{"compound": "HfTaW2C4", "space_group": "Cmmm", "method": "SevenNet-l3i5 (machine-learned potential)", "volume [Å³ per atom]": 11.2}
{"compound": "In2Ga3As4Sb", "space_group": "R3m", "system": "under biaxial strain of -2% in the (0001) plane", "method": "HSE06", "volume [Å³ per atom]": 25.6}
{"compound": "MgMoAu2", "space_group": "P4/mmm", "method": "PBEsol", "volume [Å³ per atom]": 16.3}
{"compound": "Ir3PtCu4", "space_group": "P4/mmm", "method": "r2SCAN", "volume [Å³ per atom]": 13.1}
{"compound": "Cu2HgSnS4", "space_group": "I-42m", "system": "-2.4% uniaxial strain along [100]", "method": "r2SCAN", "volume [Å³ per atom]": 21.2}
{"compound": "ZnSiAs2", "space_group": "Pna21", "method": "PBEsol", "volume [Å³ per atom]": 21.3}
{"compound": "LaTlSTe", "space_group": "R3m", "method": "optB88-vdW", "volume [Å³ per atom]": 33.5}
{"compound": "K2RuZnC6N6", "space_group": "Fm-3m", "method": "HSE06", "volume [Å³ per atom]": 18.6}
{"compound": "PtAuAgZn", "space_group": "P4mm", "method": "vdW-DF3-opt2", "volume [Å³ per atom]": 15.8}
{"compound": "Cs3FCl2", "space_group": "P-3m1", "method": "PBEsol", "volume [Å³ per atom]": 35.4}
{"compound": "MgHfPtZn", "space_group": "F-43m", "system": "+1.5% biaxial strain in the (001) plane", "method": "PBEsol", "volume [Å³ per atom]": 16.8}
{"compound": "TaPt3", "space_group": "Pm-3m", "observed": "TaPt3 (Pmmn): volume 15.39 Å³/atom (diffraction)", "method": "HSE12", "volume [Å³ per atom]": 15.5}
{"compound": "RbMgN3O6", "space_group": "R3", "method": "SevenNet-0 (machine-learned potential)", "volume [Å³ per atom]": 13.9}
{"compound": "HfNbF6", "space_group": "Fm-3m", "method": "r2SCAN", "volume [Å³ per atom]": 17.9}
{"compound": "HfSn2S4Se2", "space_group": "Cm", "method": "HSE06+D3(BJ)", "volume [Å³ per atom]": 22.7}
{"compound": "Pb2HgS2Se", "space_group": "P1", "method": "PBEsol", "volume [Å³ per atom]": 25.9}
{"compound": "Mo2RhCo", "space_group": "Pmmm", "method": "HSE06", "volume [Å³ per atom]": 13.4}
{"compound": "CaCdOSe", "space_group": "P63mc", "method": "SG4", "volume [Å³ per atom]": 20.6}
{"compound": "Mo2Co5Pt", "space_group": "Amm2", "method": "r2SCAN", "volume [Å³ per atom]": 12.2}
{"compound": "triclinic CaGe2O5", "system": "under biaxial strain of -1% in the (100) plane", "observed": "unstrained CaGe2O5 (P-1): volume 11.35 Å³/atom (diffraction)", "method": "r2SCAN+D3(BJ)-ATM", "volume [Å³ per atom]": 11.1}
{"compound": "Sr3N2 (strontium nitride)", "space_group": "C2/m", "method": "PBEsol", "volume [Å³ per atom]": 20.7}
{"compound": "Nb3V2Cr", "space_group": "Cmmm", "method": "HSE06", "volume [Å³ per atom]": 15.2}
{"compound": "RuSn2", "space_group": "I4/mcm", "system": "under biaxial strain of -1% in the (110) plane", "observed": "unstrained RuSn2 (I4/mcm): volume 19.37 Å³/atom (diffraction)", "method": "PET-OMAD-S (machine-learned potential)", "volume [Å³ per atom]": 18.9}
{"compound": "ZrTiNi6", "space_group": "Cmmm", "method": "LDA", "volume [Å³ per atom]": 11.7}